Computed values

## GdCuAu [Imm2]
r2SCAN meta-GGA results
net magnetic moment μ: 0.00 μB per atom

## Li₃Cr₅MoF₁₈ [P321]
r2SCAN+U results
volume per atom: 11.6 Å³/atom

## BaMgTe₂ [Pnma]
HSE06 hybrid DFT results
calculated energy gap: 2.34 eV

## Ca₂CoFeO₆ [P2₁/c]
r2SCAN+U results
volume per atom: 10.7 Å³/atom

## Sr₂TmNbO₆ [Imm2]
HSE06 hybrid DFT results
volumetric mass density: 6.25 g/cm3
formation energy with respect to competing phases: 50 meV atom⁻¹

## TaReSi [P6̄2m]
r2SCAN meta-GGA results
formation energy: -0.53 eV/atom

## CrB-type ThRh
r2SCAN meta-GGA results
formation energy: -1.00 eV/atom
expt.: formation enthalpy = -232.6 kJ/mol, or -1.205 eV/atom (orthorhombic, 298 K)

## SrZn₂N₂ [P3̄m1]
DD-RSH-CAM with spin-orbit coupling results
calculated difference between the lowest direct and fundamental band gaps (E_dir − E_g) in DD-RSH-CAM: 0.00 eV

## MgCd₂ZnPo₄ [I4̄2m]
r2SCAN+rVV10 results
formation energy: -0.39 eV/atom

## LiMnVO₄ [Cmcm], gap: HSE06, wavelength: 589, thickness: 500
r2SCAN+U with independent particles and HSE06's gap, at 589 nm results
n at 589 nm (for ħω < direct E_g): 2.18
refractive-index anisotropy Δn at 589 nm (when below the direct energy gap): 0.095

## Hg₂RhTaO₆ [R3̄]
HSE06 hybrid DFT results
calculated energy gap: 1.82 eV

## CdTe [P3̄m1]
DFT (PBE) results
net magnetic moment μ: 0.00 μB per atom

## LiBaSb [P6₃/mmc]
DD-RSH-CAM with spin-orbit coupling results
calculated energy gap: 1.13 eV

## YCo₅ [P3̄m1]
r2SCAN meta-GGA results
remark: the magnetic order is undecided
maximum local moment m_max: 2.00 μB
saturation magnetization: 0.00 T
absolute DOS spin polarization at E_F: 0.0 %
energy gain of the FM state over the most stable alternative spin configuration: -1 meV per magnetic atom
expt.: YCo5 (CaCu5 type, P6/mmm): ordered moment = 1.74 μB (for Co, neutron diffraction), saturation magnetisation = 1.06 T (298 K, spontaneous polarisation Js)

## C14 Laves phase Li2Ca [P63/mmc]
r2SCAN meta-GGA results
volumetric mass density: 1.05 g/cm3
formation energy with respect to competing phases: -18 meV atom⁻¹
cohesion energy: 1.77 eV/atom
DOS(E_F): 0.65 per eV per atom

## FeNi₃ [R3̄m]
r2SCAN meta-GGA results
formation energy: -0.12 eV/atom

## YbNiBeSi₂ [I4̄m2]
r2SCAN meta-GGA results
maximum local moment m_max: 0.34 μB
saturation magnetization: 0.00 T
absolute DOS spin polarization at E_F: 0.0 %
energy gain of the FM state over the most stable alternative spin configuration: -2.7 meV per magnetic atom

## GaAl₃N₄ [Pmn2₁]
HSE06 hybrid DFT results
calculated energy gap: 4.98 eV
expt.: Al0.75Ga0.25N (alloy, wurtzite, P63mc): band gap = 5.25 eV (film, 300 K, deep-UV photoluminescence)

## SiH2Se [Pnna]
r2SCAN+D4 results
volumetric mass density: 2.62 g/cm3
formation energy with respect to competing phases: -4 meV atom⁻¹

## LaPaO4 [P4/mmm]
HSE06 hybrid DFT results
calculated minimum direct energy gap: 4.08 eV

## Sc₂FeAlSi [C2/m]
r2SCAN meta-GGA results
formation energy: -0.48 eV/atom

## Ti₂SnS₅ [C2/m]
r2SCAN+rVV10 results
formation energy: -1.22 eV/atom

## double perovskite Ba₂InNbO₆
r2SCANh results
formation energy: -2.92 eV/atom

## ScTiC₂ [R3̄m]
DFT (PBE) results
bulk modulus K: 197 GPa

## AgHgSCl [Pbam]
HSE06 hybrid DFT results
calculated energy gap: 2.30 eV

## CrTi2O5 [Cmmm]
r2SCAN+U results
formation energy: -2.87 eV/atom

## ThNi [Pnma]
DFT (PBE) results
net magnetic moment μ: 0.00 μB per atom

## KGa₃ [I4̄m2]
r2SCAN meta-GGA results
volume per atom: 23.8 Å³/atom
expt.: volume = 24.30 Å³/atom (diffraction)

## YbIr₃B₂ [P6/mmm]
r2SCAN meta-GGA results
maximum local moment m_max: 0.29 μB
saturation magnetization: 0.00 T
absolute DOS spin polarization at E_F: 0.0 %
energy gain of the FM state over the most stable alternative spin configuration: -1 meV per magnetic atom

## As₂O₃ [P2₁/c]
DFT (PBE) results
formation energy: -1.20 eV/atom
expt.: As2O3 (cubic, Fd-3m): formation enthalpy = -666 kJ/mol, or -1.38 eV/atom (298.15 K)

## VO₂ [Pbca]
HSE06 hybrid DFT results
calculated energy gap: 1.89 eV
expt.: VO2 (monoclinic M): band gap = 0.7 eV (approximate, insulating low-temperature phase)

## CaHg₃ [Pm3̄m], no spin
r2SCAN meta-GGA results
volumetric mass density: 10.66 g/cm3
DOS(E_F): 0.48 per eV per atom